At the PET-OMAD-S (machine-learned potential) level, monoclinic CaMg2C3N6 in C2/m, #12 shows a volume of 11.9 Å³ per atom. According to PW91, ScGaAlN3 in P3m1 has a volume of 9.9 Å³ per atom. According to PET-OMat-S+D3(BJ) (machine-learned potential), rock salt MgO (at 3 GPa) has a volume of 9.2 Å³ per atom. Experimentally, MgO (Fm-3m) at ambient pressure has a volume of 9.34 Å³/atom (diffraction). According to PBEsol, B1 TaC (+2.4% uniaxial strain along [001]) has a volume of 11.1 Å³ per atom. Experiment gives unstrained TaC (Fm-3m) a volume of 11.04 Å³/atom (diffraction). According to PBE, rock-salt ScP in Fm-3m has a volume of 18.8 Å³ per atom. As measured, ScP (Fm-3m) has a volume of 18.74 Å³/atom (diffraction). According to PBEsol, Ti2CS in P63/mmc (at 10 GPa) has a volume of 11.5 Å³ per atom. Measurements on Ti2CS (P63/mmc) at ambient pressure find a volume of 12.49 Å³/atom (diffraction). According to EAM (force field), AuCu I has a volume of 14.4 Å³ per atom. In experiments on it, the volume is 14.39 Å³/atom (diffraction). According to r2SCAN, hexagonal La2O2S (+3% biaxial strain in the (0001) plane) has a volume of 20.5 Å³ per atom. Experiment gives unstrained La2O2S (P-3m1) a volume of 19.70 Å³/atom (diffraction). According to PET-OMAD-S (machine-learned potential), tetragonal Zn2SO in P-4m2, #115 has a volume of 15.1 Å³ per atom. At the PET-OMAD-S (machine-learned potential) level, B2 LuHg shows a volume of 23.1 Å³ per atom. As measured, LuHg (Pm-3m) has a volume of 23.46 Å³/atom (diffraction). At the PET-OMat-S (machine-learned potential) level, SrCaO2 in P4/mmm shows a volume of 16.0 Å³ per atom. According to rSCAN, sphalerite-type CdSe (-2.4% uniaxial strain along [001]) has a volume of 28.6 Å³ per atom. In experiments on unstrained CdSe (P63mc), the volume is 28.05 Å³/atom (diffraction). At the WC level, zinc blende AlSb shows a volume of 29.5 Å³ per atom. Measurements on AlSb (F-43m) find a volume of 28.86 Å³/atom (diffraction). According to PBEsol, tetragonal PbTiSe3 in P4mm, #99 has a volume of 26.6 Å³ per atom. According to LDA, tetragonal MgAu in P4/nmm, #129 has a volume of 17.5 Å³ per atom. In the lab, MgAu (Pm-3m) shows a volume of 17.48 Å³/atom (diffraction). According to PBEsol, B1 CaTe (-1% biaxial strain in the (001) plane) has a volume of 30.6 Å³ per atom. As measured, unstrained CaTe (Fm-3m) has a volume of 31.93 Å³/atom (diffraction). At the r2SCAN level, rhombohedral Ta2Re3 in R-3m, #166 shows a volume of 15.9 Å³ per atom. At the PET-OMat-S (machine-learned potential) level, tetragonal TaAl in P4/mmm, #123 shows a volume of 16.8 Å³ per atom. According to PBEsol, TaMo in Pm-3m has a volume of 16.3 Å³ per atom. At the PET-OMat-S (machine-learned potential) level, TiMo5Pt2 in P-4m2 shows a volume of 15.7 Å³ per atom. At the PET-OMat-S (machine-learned potential) level, B1 ScS shows a volume of 17.8 Å³ per atom. When it is measured, the volume is 17.23 Å³/atom (diffraction). At the PET-MAD-S 1.6 (machine-learned potential) level, hexagonal TiO in P-6m2, #187 shows a volume of 9.6 Å³ per atom. Experiment gives TiO (Fm-3m) a volume of 9.89 Å³/atom (diffraction). According to PBEsol, defect chalcopyrite HgAl2Te4 has a volume of 31.7 Å³ per atom. At the PET-OMat-S (machine-learned potential) level, wurtzite ZnS in P63mc (-2% uniaxial strain along [0001]) shows a volume of 20.0 Å³ per atom. Experiment gives unstrained ZnS (P63mc) a volume of 19.81 Å³/atom (diffraction). According to PBEsol, NaCl-type SrS (at 8 GPa) has a volume of 23.6 Å³ per atom. In the lab, SrS (Fm-3m) at ambient pressure shows a volume of 27.27 Å³/atom (diffraction). According to PBEsol, cristobalite-type BPO4 has a volume of 10.7 Å³ per atom. When it is measured, the volume is 10.38 Å³/atom (diffraction). At the r2SCAN level, cubic AgCuSn in F-43m, #216 shows a volume of 19.1 Å³ per atom. At the PBE level, zinc blende GaP in F-43m, #216 shows a volume of 21.2 Å³ per atom. Experimentally, it has a volume of 20.24 Å³/atom (diffraction). According to PBEsol, gray tin (Sn) has a volume of 34.8 Å³ per atom. As measured, Sn (Fd-3m) has a volume of 34.19 Å³/atom (diffraction). According to LDA, wurtzite CdS has a volume of 24.0 Å³ per atom. Experiment gives CdS (P63mc) a volume of 25.12 Å³/atom (diffraction). At the AM05 level, trigonal TiTaN2 in P-3m1, #164 shows a volume of 10.1 Å³ per atom. According to PBE, tetragonal Au in I4/mmm, #139 has a volume of 17.9 Å³ per atom. Experimentally, Au (Fm-3m) has a volume of 16.88 Å³/atom (293 K, diffraction).